DFT (PBEsol) predicts that delafossite AgInO2 (R-3m) (shear strain of +1.12% between the [1-100] and [11-20] directions) (remark: doubtful: the gap is so narrow that the bands may be inverted) has a hole mass (harmonic mean over directions) of 0.934 m_e.

TASK predicts that PtS4Zr (P2/m) (+1% [001] uniaxial strain) (remark: doubtful) has a hole mass (harmonic mean over directions) of 0.964 m_e.

optB88-vdW predicts that BaClI (C2/m) (remark: doubtful) has a hole mass (harmonic mean over directions) of 1.605 m_e.

AM05 predicts that O6SeY2 (I-42m) (-3% biaxial strain parallel to (110)) (remark: doubtful) has a hole mass (harmonic mean over directions) of 1.786 m_e.

HLE17 gives K2H2Te (C2/c) (remark: doubtful) a hole mass (harmonic mean over directions) of 3.434 m_e.

DFT (r2SCAN) predicts that IGZO (R3m) (shear strain of +4.5% between the [11-20] and [1-100] directions) (remark: doubtful) has a hole mass (harmonic mean over directions) of 1.234 m_e.

r2SCAN+D3(BJ)-ATM predicts that germanium tetrabromide (I-42m) (at 3 GPa) (remark: doubtful) has a hole mass (harmonic mean over directions) of 0.827 m_e.

DFT (PBEsol) gives hexagonal cadmium telluride a hole mass (harmonic mean over directions) of 0.167 m_e. Experiment gives CdTe (F-43m) a hole mass of 0.72 mₑ (of the heavy hole).

DFT (r2SCAN) gives cubic O6Pb2ScTa (Fm-3m) (at 12 GPa) a hole mass (harmonic mean over directions) of 0.461 m_e.

DFT (LDA) gives layered hexagonal MgMoN2 (+3% biaxial strain parallel to (0001)) (remark: doubtful: the gap is so narrow that the bands may be inverted) a hole mass (harmonic mean over directions) of 0.377 m_e.

WC gives F4KLa (P4/mmm) (in the LaAgF4 lattice) (remark: doubtful) a hole mass (harmonic mean over directions) of 2.458 m_e.

MS0 gives BaO8P2Te (C2/m) a hole mass (harmonic mean over directions) of 3.250 m_e.

LAK predicts that tungsten(VI) oxide (P-421m) (-0.8% [001] uniaxial strain) (remark: doubtful) has a hole mass (harmonic mean over directions) of 1.684 m_e.

DFT (PBEsol) predicts that Ba2Cu4Sn2SeS5Te2 (P1) has a hole mass (harmonic mean over directions) of 0.702 m_e.

DFT (r2SCAN) gives AgScSe2 (P3m1) a hole mass (harmonic mean over directions) of 0.359 m_e.

rev-vdW-DF2 predicts that N (P63/mmc) (+1% biaxial strain in the (0001) plane) (remark: doubtful) has a hole mass (harmonic mean over directions) of 3.327 m_e.